Within r²SCAN, a two-dimensional crystal of MoReSe4 (Cm) (thickness of 2 layers) (remark: doubtful: the average over energy may be far from the value at the Fermi level itself, and can even change the other way) is found to have a density of states within about 0.2 eV of the Fermi energy of 0.474 states/eV per atom. The (001) surface of Ta6Cr5Mn (Immm) (film 6.5 angstroms in thickness) was studied in rMS-RPBEl, where its density of states within about 0.2 eV of the Fermi energy equals 1.078 states/eV per atom and its maximum spin magnetic moment on a single atom equals 2.232 μB. Within r2SCAN+SOC, the (110) surface of Ru2AuAl3 (P4/mmm) (film 6.5 angstroms in thickness) (remark: doubtful) is found to have a density of states within about 0.2 eV of the Fermi energy of 0.467 states/eV per atom. Within HSE03, a thin film exposing the (0001) face of Mn2Bi3 (approx. thickness 9 Å, Cr instead of the outermost Mn) is found to have a density of states within about 0.2 eV of the Fermi energy of 0.476 states/eV per atom, a near-EF spin polarization of 18.40 % and a maximum spin magnetic moment on a single atom of 4.202 μB. Within GGA-PBEsol, the (110) surface of Ca3ZrPd4 (P4/mmm) (film 7.2 angstroms in thickness) (remark: doubtful) is found to have a density of states within about 0.2 eV of the Fermi energy of 0.498 states/eV per atom. The (001) surface of Ti2NbPd8 (C2/m) (film 18.0 angstroms in thickness) was studied in r²SCAN, where its density of states within about 0.2 eV of the Fermi energy equals 0.550 states/eV per atom. Within WC, the (100) surface of SrCuCrAs2 (I-4m2) (6.0 Å film) is found to have a density of states within about 0.2 eV of the Fermi energy of 0.440 states/eV per atom, a near-EF spin polarization of 64.95 % and a maximum spin magnetic moment on a single atom of 3.379 μB. The (001) surface of SrPd4Si2 (P4_2/mnm) (film 9.4 angstroms in thickness) was studied in GGA-PBEsol (remark: doubtful), where its density of states within about 0.2 eV of the Fermi energy equals 0.626 states/eV per atom. Within HSE, a thin film exposing the (100) face of ZrRu2Si2 (≈8-Å-thick layer with the outermost Ru substituted by Co, indices in the ordered crystal's lattice basis) is found to have a density of states within about 0.2 eV of the Fermi energy of 0.336 states/eV per atom. The (11-20) surface of Nb4AlGeC2 (P-6m2) (film 4.7 angstroms in thickness) was studied in r²SCAN (remark: doubtful), where its density of states within about 0.2 eV of the Fermi energy equals 0.366 states/eV per atom. The (10-10) surface of Ba2SrAu6 (P6/mmm) (21.4 Å film) was studied in r2SCAN+SOC, where its density of states within about 0.2 eV of the Fermi energy equals 0.303 states/eV per atom. Within r²SCAN, the (101) surface of Ag4Sn (I4/m) (film 7.1 angstroms in thickness) is found to have a density of states within about 0.2 eV of the Fermi energy of 0.371 states/eV per atom. The (010) surface of cementite-type Cr3C (film 9.9 angstroms in thickness) was studied in HSE12s, where its density of states within about 0.2 eV of the Fermi energy equals 0.538 states/eV per atom. The (110) surface of Nb2VMo (Fm-3m) (film 4.5 angstroms in thickness) was studied in GGA-PBEsol, where its density of states within about 0.2 eV of the Fermi energy equals 1.589 states/eV per atom. Within GGA-PBEsol, the (110) surface of lautite (CuAsS) (film 3.6 angstroms in thickness) is found to have a density of states within about 0.2 eV of the Fermi energy of 0.469 states/eV per atom. The (100) surface of CaPtAuAl2 (P4/nmm) (film 6.4 angstroms in thickness) was studied in r2SCAN+SOC (remark: doubtful), where its density of states within about 0.2 eV of the Fermi energy equals 0.350 states/eV per atom. The (010) surface of TiIr2 (Cmmm) (film 11.8 angstroms in thickness) was studied in LDA, where its density of states within about 0.2 eV of the Fermi energy equals 0.793 states/eV per atom. Within r²SCAN, the (110) surface of IrNi5Zn4 (P4/mmm) (film 5.6 angstroms in thickness) is found to have a density of states within about 0.2 eV of the Fermi energy of 0.773 states/eV per atom. Within MS1, the (110) surface of YSc8 (I4/mmm) (film 13.8 angstroms in thickness) is found to have a density of states within about 0.2 eV of the Fermi energy of 2.229 states/eV per atom. CrRhAs (P-62m) was studied in AM05 (remark: not the ground state), where its density of states within about 0.2 eV of the Fermi energy equals 0.811 states/eV per atom, its near-EF spin polarization equals 34.34 % and its maximum spin magnetic moment on a single atom equals 3.232 μB. Measurements on it find an ordered moment of 2.21 μB (for Cr, 3.5 K, neutron powder diffraction). The (001) surface of Ca3Ni4In4 (I-43m) (11.5 Å film) was studied in LDA, where its density of states within about 0.2 eV of the Fermi energy equals 0.706 states/eV per atom. Within rev-vdW-DF2, the (100) surface of Nb2In5 (P4/mbm) (film 15.0 angstroms in thickness) is found to have a density of states within about 0.2 eV of the Fermi energy of 0.689 states/eV per atom. Within GGA-PBEsol, a (100) film of MgLa2P2 (about 12 Å thick (on the ordered crystal's own axes)) is found to have a density of states within about 0.2 eV of the Fermi energy of 0.460 states/eV per atom. platinum ditelluride (C2/m) was studied in rVV10, where its density of states within about 0.2 eV of the Fermi energy equals 0.316 states/eV per atom and its ⟨vF⟩ equals 5.033 10⁵ m/s.